r²SCAN run on TaKSb2O6 (Pmm2, No. 25) finished: volume = 16.5 A^3/atom
HSE06+D3 run on SnBeSb2 (I-42d, No. 122) finished: volume = 26.5 A^3/atom
r²SCAN run on Mg2InB2 (P63/mmc) finished: volume = 14.5 A^3/atom
r2SCAN+rVV10 run on Sn2Rb2O3 (R-3m, No. 166) finished: volume = 22.6 A^3/atom [lab value: volume = 23.07 Å³/atom (diffraction)]
r2SCAN+rVV10 run on OsRu3Mg4B16 (Pm, No. 6) finished: volume = 9.3 A^3/atom
r2SCANh run on K2W2O7 (P21/c) finished: volume = 14.5 A^3/atom [lab value: volume = 14.36 Å³/atom (diffraction)]
r²SCAN run on Au2BaO2 (I4/mmm, No. 139) finished: volume = 32.0 A^3/atom
r²SCAN run on YBi7Mo4O24 (P1) finished: volume = 13.9 A^3/atom